quartz (O2Si) (P3121), at 5 GPa
functional: PET-MAD-S 1.6 (machine-learned potential)
remark: without LO-TO splitting
top zone-centre optical mode: 1118 cm-1
expt.: O2Si (P3221) at ambient pressure: highest zone-centre phonon = 1157 cm⁻¹ (1.5 K, infrared reflectivity fit)

h-BN (P63/mmc)
functional: HSE06@PBE
computed direct band gap: 4.868 eV
expt.: BN (hexagonal layered, P63/mmc): smallest direct gap = 6.36 eV (film, 300 K, photocurrent excitation spectroscopy)